Simulation summary

SevenNet-0 (machine-learned potential) gives Mo3V5 in Cmmm (remark: doubtful: it relaxed to a cell whose proportions differ from the given one's by over 8%) a lowest optical phonon at the zone centre (negative if imaginary) of 88.07 cm⁻¹.

HSE12s predicts that AlNbO4 in I41md (+0.75% shear strain between [001] and [100]) has a theoretical smallest direct gap of 4.057 eV, an energy relative to the unstrained cell of 0.238 meV/atom and a shear stress of 1.002 GPa.

PET-MAD-S 1.6 (machine-learned potential) gives ordered ZnSe0.5Te0.5 in P3m1 (remark: without LO-TO splitting) a top optical phonon of 234 cm-1.

PBEsol gives NiPtCoMn in Pmmm (-1.5% biaxial strain in the (001) plane) a net moment of 1.06 μB/atom.

HSE06 gives RbO4Cl in I-42m an energy of formation of -0.69 eV/atom. In experiments on RbO4Cl (Pnma), the formation enthalpy is -437.2 kJ/mol (298.15 K, evaluated thermochemical table).

r2SCAN+D3(BJ) predicts that ordered KLiCdSe1.5S0.5 in C2 has a hole mass (harmonic mean over directions) of 0.605 m_e.

MS-PBEl predicts that Al2AgZr in P4/mmm has a volume of 17.7 Å³/atom.

HSEsol gives ordered W0.375Mo0.625 in Fmmm a volume of 15.3 Å³/atom.